Calculated properties

| Formula | Symmetry | Case | Functional | Remark | Result | observed |
|---|---|---|---|---|---|---|
| ZrC | Fm-3m | on the lattice of TaC | PET-OMAD-S (machine-learned potential) | without LO-TO splitting | ω_max(Γ) 567 cm-1 | - |
| perovskite-type YRh3B | Pm-3m | - | LDA | - | V/N 14.0 Å³ per atom | volume = 14.44 Å³/atom (diffraction) |
| c-BP | - | - | PBEsol | without LO-TO splitting | ω_max(Γ) 810 cm-1 | highest zone-centre phonon = 794 cm⁻¹ (zinc blende, 300 K, Raman scattering) |
| Ba3CaS4 | Pm-3m | - | PBEsol | - | V/N 29.8 Å³ per atom | - |
| hcp Re | P63/mmc | at 2.5 GPa | PBEsol | - | V/N 14.5 Å³ per atom | Re (P63/mmc) at ambient pressure: volume = 14.71 Å³/atom (diffraction) |
| ZrInN2 | #123 | - | r2SCAN | - | average DOS within approximately ±0.4 eV of the Fermi level 0.278 states/eV per atom | - |
| HgMgBi | #129 | - | MS2 | doubtful | average DOS within approximately ±0.2 eV of the Fermi level 0.421 states/eV per atom | - |
| K3OI | #221 | at 4 GPa | r2SCAN | - | computed smallest valence-to-conduction band gap at the same k-point 1.990 eV | - |